{"formula": "AlIrF6", "sg": "P21/c", "xc": "r2SCAN", "enthalpy of formation [eV per atom]": -2.68}
{"formula": "NbGe", "sg": "P213", "xc": "r2SCAN", "enthalpy of formation [eV per atom]": -0.39}
{"formula": "Cr2Ti2N5", "sg": "C2/m", "xc": "r2SCAN", "enthalpy of formation [eV per atom]": -1.14}
{"formula": "Ba3Sn(PF6)8", "sg": "Cm", "xc": "HSE06+D3", "enthalpy of formation [eV per atom]": -2.97}
{"formula": "K6Fe6SnSi17O48", "sg": "P1", "xc": "r2SCAN+U", "enthalpy of formation [eV per atom]": -2.71}
{"formula": "ScTi8N9", "sg": "I4/mmm", "xc": "r2SCAN", "enthalpy of formation [eV per atom]": -1.96}
{"formula": "Mg3V2O8 (magnesium orthovanadate)", "sg": "Cmce", "xc": "r2SCAN+rVV10", "enthalpy of formation [eV per atom]": -2.88}
{"formula": "Ti3VIr2O", "sg": "Fd-3m", "xc": "r2SCAN", "enthalpy of formation [eV per atom]": -1.36}
{"formula": "Sn2WO5", "sg": "P21/c", "xc": "r2SCAN+rVV10", "enthalpy of formation [eV per atom]": -1.89}
{"formula": "CaTaN2", "sg": "R-3m", "xc": "r2SCAN", "enthalpy of formation [eV per atom]": -1.43, "experiment": "formation enthalpy -643.7 kJ/mol (powder, high-temperature oxide melt drop solution calorimetry)"}
{"formula": "Ti2W", "sg": "P-3m1", "case": "no spin", "xc": "r2SCAN", "enthalpy of formation [eV per atom]": 0.02}
{"formula": "Hf3SiO8", "sg": "C2", "xc": "r2SCAN", "enthalpy of formation [eV per atom]": -3.57}
{"formula": "PtW2N3", "sg": "P-6m2", "xc": "r2SCAN", "enthalpy of formation [eV per atom]": -0.44}
{"formula": "WNi5Cu3", "sg": "Pmmn", "xc": "r2SCAN", "enthalpy of formation [eV per atom]": -0.01}
{"formula": "Na15SrO(CN2)7(OH)", "sg": "Cm", "xc": "r2SCAN+rVV10", "enthalpy of formation [eV per atom]": -0.76}
{"formula": "ZnIn2(P2S6)2", "sg": "P2", "xc": "r2SCAN+rVV10", "enthalpy of formation [eV per atom]": -0.50}
{"formula": "CuCdZnTe3", "sg": "C2/m", "xc": "r2SCAN+rVV10", "enthalpy of formation [eV per atom]": -0.28}
{"formula": "Sr5NiBi2", "sg": "Pbam", "xc": "r2SCAN+rVV10", "enthalpy of formation [eV per atom]": -0.65}
{"formula": "Nb2NSe2", "sg": "P63mc", "xc": "r2SCAN+rVV10", "enthalpy of formation [eV per atom]": -1.07}
{"formula": "CaLa15ThIr15O48", "sg": "P1", "xc": "r2SCANh", "enthalpy of formation [eV per atom]": -2.36}
{"formula": "Zr2Si2SbSe", "sg": "P4/nmm", "xc": "r2SCAN", "enthalpy of formation [eV per atom]": -0.92}
{"formula": "Ba3SnS5", "sg": "Pnma", "xc": "r2SCAN", "enthalpy of formation [eV per atom]": -1.82}
{"formula": "CsNbTeO6", "sg": "P312", "xc": "r2SCAN", "enthalpy of formation [eV per atom]": -1.98}
{"formula": "BaReO3", "sg": "P63/mmc", "xc": "r2SCAN", "enthalpy of formation [eV per atom]": -2.31}
{"formula": "Sr16Ti15PoO48", "sg": "R-3", "xc": "r2SCAN", "enthalpy of formation [eV per atom]": -3.34}
{"formula": "HeNi4P12", "sg": "Im-3", "xc": "r2SCAN", "enthalpy of formation [eV per atom]": -0.30}
{"formula": "CaAuSb", "sg": "F-43m", "xc": "r2SCAN", "enthalpy of formation [eV per atom]": -0.92}
{"formula": "Zr5Ge2Bi2", "sg": "Cmce", "xc": "r2SCAN", "enthalpy of formation [eV per atom]": -0.72}
{"formula": "Mo2AlGe2", "sg": "P4/mbm", "xc": "r2SCAN", "enthalpy of formation [eV per atom]": 0.08}
{"formula": "Cu21Mn3Si3O12(PO4)5", "sg": "P3", "xc": "r2SCAN", "enthalpy of formation [eV per atom]": -1.42}
{"formula": "La3N4H3", "sg": "R3m", "xc": "r2SCAN", "enthalpy of formation [eV per atom]": -1.03}
{"formula": "LiAu3Hf2O6", "sg": "C2/m", "xc": "r2SCAN", "enthalpy of formation [eV per atom]": -2.14}